crystal & space group & case & method & remark & result & lab value \\
\hline
Mg2ZnCu2O5 & Imm2 & - & r²SCAN+rVV10 & - & density of states within about 0.2 eV of the Fermi energy 0.228 states/eV per atom; spin polarization near the Fermi level -99.00 %; largest single-site spin moment (m_max) 0.647 μB & - \\
Ga₂Al₂PN₃ & R3m & - & HSE12s & - & density of states within about 0.2 eV of the Fermi energy 0.066 states/eV per atom & - \\
InGaBAlSb₄ & Pm & - & mTASK & - & density of states within about 0.2 eV of the Fermi energy 0.015 states/eV per atom & - \\
SiGe & R3 & at 2.5 GPa & DFT (PBEsol) & - & density of states within about 0.2 eV of the Fermi energy 0.195 states/eV per atom & - \\
VW₂N₃ & Cm & - & r²SCAN+D3(BJ) & - & density of states within about 0.2 eV of the Fermi energy 0.510 states/eV per atom & - \\
YCo₃B₂ & P6/mmm & at 5 GPa & DFT (PBEsol) & - & density of states within about 0.2 eV of the Fermi energy 0.517 states/eV per atom & - \\
TaSe₂ & R-3m & - & rVV10+SOC & - & density of states within about 0.2 eV of the Fermi energy 0.608 states/eV per atom & - \\
CaRu₃B₂ & P6/mmm & on the lattice of CaCo3B2 & DFT-LDA & - & density of states within about 0.2 eV of the Fermi energy 0.700 states/eV per atom & - \\
SrCo₂Ge₂ & I4/mmm & - & DFT-LDA & - & density of states within about 0.2 eV of the Fermi energy 0.518 states/eV per atom & - \\
ZrNb₃C₄ & Pm-3m & - & r2SCAN meta-GGA & - & density of states within about 0.2 eV of the Fermi energy 0.315 states/eV per atom & - \\
Ca₃ZnAl₃In₂ & P-62m & - & HSE06 hybrid DFT & - & density of states within about 0.2 eV of the Fermi energy 0.310 states/eV per atom & - \\
B₅N₂P₂Sb & R3m & - & r²SCAN+SOC & doubtful & density of states within about 0.2 eV of the Fermi energy 0.137 states/eV per atom & - \\
SrCu₂ & I4₁/amd & - & BLYP & - & density of states within about 0.2 eV of the Fermi energy 0.413 states/eV per atom & - \\
NiSn & P6₃/mmc & - & DFT-LDA & - & density of states within about 0.2 eV of the Fermi energy 0.501 states/eV per atom; average Fermi velocity 7.244 10⁵ m/s & - \\
Cu3Au-type TaIr₃ & - & - & BLYP & - & density of states within about 0.2 eV of the Fermi energy 0.406 states/eV per atom; average Fermi velocity 5.886 10⁵ m/s & - \\
HfV₂TaC₄ & Pmm2 & on the lattice of TiV2TaC4 & HSE06 hybrid DFT & - & density of states within about 0.2 eV of the Fermi energy 0.263 states/eV per atom & - \\
MgSc2Pd3 & P4/mmm & - & r²SCAN+SOC & doubtful & density of states within about 0.2 eV of the Fermi energy 0.461 states/eV per atom & - \\
NiRh₂ & Immm & - & DFT (PBEsol) & - & density of states within about 0.2 eV of the Fermi energy 1.695 states/eV per atom; average Fermi velocity 2.710 10⁵ m/s; G_VRH 131.9 GPa; polycrystalline Young's modulus (Hill) 341.1 GPa; Drude plasma energy ħω_p averaged over directions 6.042 eV; orientationally averaged ρλ figure of merit 4.904 10⁻¹⁶ Ω m² & - \\
La₄N₃ & I4/mmm & - & DFT-LDA & - & density of states within about 0.2 eV of the Fermi energy 0.456 states/eV per atom & - \\
Zr₃Ti₃Te₄ & Amm2 & +1% uniaxial strain along [100] & DFT-LDA & doubtful & density of states within about 0.2 eV of the Fermi energy 0.682 states/eV per atom & - \\
CuAu2AsS4 & I-42m & on the lattice of CuAu2AsSe4 & rVV10 & - & density of states within about 0.2 eV of the Fermi energy 0.429 states/eV per atom & - \\
hexagonal MoP & - & - & OFR2 & - & density of states within about 0.2 eV of the Fermi energy 0.396 states/eV per atom; average Fermi velocity 6.082 10⁵ m/s; Drude plasma energy ħω_p averaged over directions 5.402 eV; basal-plane Drude plasma energy ħω_p 5.080 eV; c-axis Drude plasma frequency 5.995 eV; orientationally averaged ρλ figure of merit 11.37 10⁻¹⁶ Ω m² & - \\
Mo₅Sn & Cmmm & - & HISS & - & density of states within about 0.2 eV of the Fermi energy 0.735 states/eV per atom & - \\
Y₅SbAs₄ & Immm & - & AM05 & - & density of states within about 0.2 eV of the Fermi energy 0.130 states/eV per atom & - \\
MoRu₃ & Pmm2 & - & DFT-LDA & - & density of states within about 0.2 eV of the Fermi energy 0.919 states/eV per atom; average Fermi velocity 4.510 10⁵ m/s & - \\
Pd₅In & P-62m & on the lattice of Ag5In & vdW-DF3-opt1 & - & density of states within about 0.2 eV of the Fermi energy 0.989 states/eV per atom & - \\
α-Ca & - & - & DFT-LDA & - & density of states within about 0.2 eV of the Fermi energy 1.239 states/eV per atom; average Fermi velocity 3.170 10⁵ m/s; G_VRH 7.49 GPa; polycrystalline Young's modulus (Hill) 19.89 GPa; C11 23.84 GPa; C12 16.85 GPa & shear modulus = 7.38 GPa, Young's modulus = 20.6 GPa, C11 = 27.8 GPa (inelastic neutron scattering), C12 = 18.2 GPa \\
Ga2AlN2P & P3m1 & -1% biaxial strain in the (11-20) plane & r2SCAN meta-GGA & - & density of states within about 0.2 eV of the Fermi energy 0.052 states/eV per atom; Drude plasma energy ħω_p averaged over directions 1.562 eV; orientationally averaged ρλ figure of merit 100.4 10⁻¹⁶ Ω m²; energy relative to the unstrained structure 2.648 meV/atom; mean in-plane stress σ∥ (positive = tensile) -3.139 GPa & - \\
VS₂ & P6₃mc & - & r²SCAN+D3(BJ) & not the ground state; doubtful & density of states within about 0.2 eV of the Fermi energy 0.728 states/eV per atom & - \\
LaPdMnGe₂ & I-4m2 & at 5 GPa & HSE06 hybrid DFT & - & density of states within about 0.2 eV of the Fermi energy 0.231 states/eV per atom; spin polarization near the Fermi level 15.86 %; largest single-site spin moment (m_max) 4.228 μB & - \\
hexagonal PdTe & - & -2.25% uniaxial strain along [0001], other dimensions held & r²SCAN+SOC & - & density of states within about 0.2 eV of the Fermi energy 0.517 states/eV per atom; average Fermi velocity 5.455 10⁵ m/s; energy relative to the unstrained structure 5.379 meV/atom; axial stress under uniaxial loading (tensile positive) -3.643 GPa & - \\
Li₄In₃Ga & P4/mmm & - & optB86b-vdW & doubtful & density of states within about 0.2 eV of the Fermi energy 0.293 states/eV per atom & - \\